Calculated properties

Zn3(BO3)As (space group R3c) was studied in r²SCAN, where its total magnetic moment per atom equals 0.00 μB/atom.
Mg3Pd3InSb2 (space group P3m1) was studied in r²SCAN, where its total magnetic moment per atom equals 0.00 μB/atom.
Sb2O3 (space group Pnma) was studied in HSE, where its calculated minimum direct band gap equals 4.43 eV and its density ρ equals 4.85 g cm⁻³. Measurements on Sb2O3 (Pccn) find an optical gap of 3.32 eV (taking the transition as direct, at an unstated temperature, by diffuse reflectance, on a powder). Measurements on Sb2O3 (orthorhombic (valentinite), Pccn) find a density of 5.67 g/cm³ (298 K).
PrH3 (space group I4/mmm) was studied in r²SCAN (remark: 4f levels left out), where its n-type PF_max (best axis, 600 K, τ = 10 fs) equals 87.3 μW/(cm K²), its maximum p-type power factor along the best axis at 600 K (τ = 10 fs) equals 43.2 μW/(cm K²), its conductivity effective mass at an electron concentration of 10²⁰ cm⁻³ and 600 K equals 0.26 m₀, its transport effective mass of holes for p = 10²⁰ cm⁻³ at 600 K equals 0.58 m₀ and its two-signed S(600 K) equals -73 uV/K.
Ti2ON (space group R-3m) was studied in linear response in PBEsol, where its electron-phonon mass enhancement parameter λ equals 0.53.
Within r²SCAN, from the optical spectrum, SrHg2Sn2 (space group C2/m) is found to have a conduction-electron plasma energy of 2.86 eV.
Within r²SCAN+rVV10, TeO2 (space group P-421m) is found to have a density ρ of 5.23 g cm⁻³, an E_hull (compound itself excluded from the hull) of 27 meV/atom and an atomization energy per atom of 3.83 eV/atom. Experiment gives TeO2 (P41212) a cohesive energy of 3.57 eV per atom (heats of formation). Experiment gives TeO2 (α (paratellurite), P41212) a density of 6 g/cm³ (single crystal).
LaAgO2 (space group R-3m) was studied in r²SCAN, where its formation enthalpy equals -2.21 eV/atom.
Cd3(SeO3)2(SeO4) (space group P21) was studied in r²SCAN with independent particles and HSE06's gap, where its independent-particle electronic dielectric constant equals 3.48, its Abbe value equals 36.5, its variation of the optical absorption onset with polarisation equals 0.18 eV and its optical absorption coefficient α at 589 nm equals 0.00 per μm.
Within HSE, Rb2NaGaF6 (space group Fm-3m) is found to have a calculated energy band gap of 8.66 eV.
Within a learned potential, harmonic, on a structure that the potential relaxed and DFT didn't, BaNb2Si3O12 (space group P213) is found to have a lowest zone-center optical phonon frequency (MLIP, imaginary shown as negative) of 54 cm⁻¹, a maximum phonon frequency at Γ from a machine-learned interatomic potential (no NAC) of 1149 cm⁻¹, a lowest phonon frequency at cell-doubling wavevectors from a machine-learning potential (negative if imaginary) of 53 cm⁻¹, an imaginary soft-mode frequency from an ML potential (most negative value, 0 if none) of 0 cm⁻¹, a highest phonon wavenumber calculated with a machine-learning force field of 1155 cm⁻¹ and an average vibrational frequency calculated with a machine-learned force field of 458 cm⁻¹.
NaPdSb (space group Cmcm) was studied in r²SCAN, where its formation enthalpy equals -0.55 eV/atom.